formula; symmetry; system; method; remark; result; experiment
Cs3RbSn4; Cc; -; DFT-r2SCAN; -; formation energy -0.40 eV/atom; -
LiNdSn2; Cmcm; -; DFT-r2SCAN; 4f levels left out; computed band gap 0.00 eV; -
BaGd2PtO5; P4/mbm; -; DFT-r2SCAN; -; formation energy -2.90 eV/atom; -
magnesium telluromolybdate; P21212; -; r²SCAN+rVV10; -; "density 4.91 g/cm³; cohesive energy 5.10 eV/atom"; -
Na2W4O13; I4/mmm; -; r²SCAN+U; -; magnetic moment 0.00 μB/atom; -
LiBaInSb2; P2/m; -; DFT-PBE; -; "density 5.12 g/cm³; cohesive energy 2.91 eV/atom; states at Fermi level 0.01 per eV per atom"; -
KCuTiSe3; Cmcm; -; DFT-HSE06; -; computed least direct gap 0.21 eV; -
FeO2; P-1; -; DFT-r2SCAN; -; formation energy -1.22 eV/atom; -
tripotassium phosphate; I-42m; -; DFT-r2SCAN; -; magnetic moment 0.00 μB/atom; -
BaRu2Si2; P6222; -; DFT-r2SCAN; -; "density 6.48 g/cm³; energy above competing phases 16 meV/atom; cohesive energy 5.50 eV/atom; states at Fermi level 0.17 per eV per atom"; -
LiOsWO6; R3; -; r²SCAN+rVV10; -; volume 10.9 Å³/atom; -
Ba2Cu2MnO2Te2; I4/mmm; -; DFT-r2SCAN; -; volume 20.8 Å³/atom; -
chalcopyrite lithium gallium selenide; -; -; HSEsol; -; "computed least direct gap 3.18 eV; density 4.28 g/cm³; energy above competing phases -80 meV/atom"; "band gap 3.4 eV (powder, optical band gap); LiGaSe2 (Pna21): density 4.24 g/cm³ (single crystal, calculated from X-ray cell)"
monoclinic yttrium oxide; -; -; DFT-r2SCAN; -; formation energy -3.84 eV/atom; Y2O3 (Ia-3): formation enthalpy -1900 kJ/mol (298 K)
Li8Cu3Sb4; P-43m; without spin polarization; DFT-r2SCAN; -; volume 16.6 Å³/atom; -
LiLu3Au2In3; P-62m; -; DFT-r2SCAN; -; volume 21.3 Å³/atom; -